First-principles data

* SnSrP (space group P4/nmm): r2SCAN+rVV10 calculated band gap 0.00 eV; vs experiment: band gap = 0 eV (a metal, no gap)
* Be2OsH6 (space group Fm-3m): HSE06 calculated band gap 3.36 eV
* ZnTh2P2O2 (space group P-4m2): HSE06 calculated band gap 0.65 eV
* ScPS (space group Pnma): HSE06 with spin-orbit coupling calculated band gap 0.00 eV
* K2SiS3 (space group C2/m): DD-r2SCANH calculated band gap 5.10 eV
* CuTi2Sb3 (space group P-4m2): r2SCAN calculated band gap 0.00 eV
* BaNaH3 (space group R-3c): PBE calculated band gap 3.00 eV
* Sr4PCl5 (space group Immm): HSE06 calculated band gap 2.69 eV